At the r²SCAN level, rock-salt SnSe [Fm-3m] shows a volume of 27 Å³/atom. In experiments on it, the volume is 27.27 Å³/atom (diffraction).
At the PET-OMAD-S (machine-learned potential) level, Zn incorporated on the Li sublattice (ZnLi) in LiScSn [F-43m, No. 216] (site fraction 1/8) shows a substitution energy of -0.3 eV.
According to r²SCAN, a neutral Cd-site vacancy (VCd) in ordered Cd₀.₇₅Zn₀.₂₅S [P-43m, No. 215] (32-atom simulation cell) (remark: doubtful: the moment doesn't fit the electron count, so bands are partly filled on this k-mesh) has a net spin moment of the cell of 0.917 μB and a largest spin moment on one atom of 0.119 μB.
At the PET-MAD-S 1.6+D3(BJ) (machine-learned potential) level, Al₃Ga₄N₄P₃ [Cm, No. 8] shows a formation energy of -0.7 eV/atom.
According to PW91, the CoCu₃(1 1 1) surface [Pm-3m, No. 221] (slab thickness = 4.1 Å) has a magnetic moment of 0.4 μB/atom.
According to r²SCAN, Ga2S3 [R-3c] has a shear modulus (Hill average) of 32.88 GPa, a Young's modulus (Hill average) of 88.65 GPa, an elastic constant C11 of 160.3 GPa, an elastic constant C12 of 86.91 GPa, an elastic constant C13 of 53.35 GPa and an elastic constant C33 of 169.8 GPa.
According to PBE, BaTa2O6 [Pbam] has a volume of 14 Å³/atom.
According to HSE06@PBE, Ga incorporated on the Pb sublattice (GaPb) in orthorhombic F₂Pb (site fraction 1/8) has a calculated widest gap near the Fermi level of 2.787 eV, a calculated gap between filled and empty levels of 1.569 eV, a net spin moment of the cell of 1 μB and a largest spin moment on one atom of 0.333 μB. Measurements on undoped F2Pb (cubic, Fm-3m) find a band gap of 5.0 eV.
At the AM05 level, the Fe₃Ni₂(1 0 0) surface [C2/m, No. 12] (slab thickness = 5.7 Å) shows a magnetic moment of 1.9 μB/atom.
According to rSCAN, a neutral C interstitial (Cᵢ) in B₈Sc₃Y [P6/mmm, No. 191] (24-atom supercell, elemental reference states) (remark: doubtful: it includes the strain energy of another functional's geometry) has a formation energy of 2.4 eV.
According to MACE-MPA-0+D3(BJ) (machine-learned potential), In incorporated on the W sublattice (InW) (site 1 of 4) in ordered WS₀.₂₅Se₁.₇₅ [P3m1, No. 156] (site fraction 1/12) has a substitution energy of 3.2 eV.
According to MACE-MPA-0 (machine-learned potential), the (100) surface of Ni2GeSi [P21] (14.0 Å film) has a surface energy of 0.7 J/m2.
According to PBEsol, AuCo₃ [Pm-3m, No. 221] has a magnetic moment of 1.3 μB/atom.
According to PET-MAD-S 1.6 (machine-learned potential), B incorporated on the Sn sublattice (BSn) in zinc-blende Sn₀.₅Si₀.₅ (site fraction 1/16) has a substitution energy of 0.6 eV.
At the SevenNet-l3i5 (machine-learned potential) level, BaSrLa2Cu2B2O10 [P4] shows a formation energy of -2.5 eV/atom.
At the PBEsol level, the AlAsPTl(11-20) surface [P3m1, No. 156] (slab thickness = 10.3 Å) shows an electron affinity of 4.4 eV.
At the LDA level, a sheet of CuAl2S4 [R3m] (1 layer) (remark: doubtful: it includes the strain energy of another functional's geometry) shows a formation energy of -0.8 eV/atom.
At the PBEsol level, WTiC2 [P-6m2] shows a volume of 12 Å³/atom.
At the PBE level, the Pb₃S₂Se(11-20) surface [P-3m1, No. 164] (slab thickness = 8.4 Å) (remark: doubtful: it includes the strain energy of another functional's geometry) shows a surface energy of 0.2 J/m2.
At the PBE+U level, CrZrO3 [Pnma] (remark: not the ground state) shows a largest spin moment on one atom of 3.672 μB.
At the PBE level, a neutral Te antisite on the Se site (TeSe) in a sheet of SeTeW (36-atom simulation cell) shows a height between the outermost atoms of 3.755 Å, a mean outward shift of the defect site's first shell of neighbours of 0.022 Å and a largest shift of a host atom of 0.085 Å.
According to HSE06@PBE, the AsGaIn₂P₂(0 1 0) surface [Imm2, No. 44] (slab thickness = 12.3 Å) has a calculated smallest direct gap of 1.512 eV.
According to HSE06, the (110) surface of ThSiO4 [I41/amd] (12.6 Å film) has a calculated band gap of 5.9 eV.
According to revPBE+D3, a sheet of In2TeSe [R3m] (1 layer) has a calculated smallest direct gap of 1.292 eV.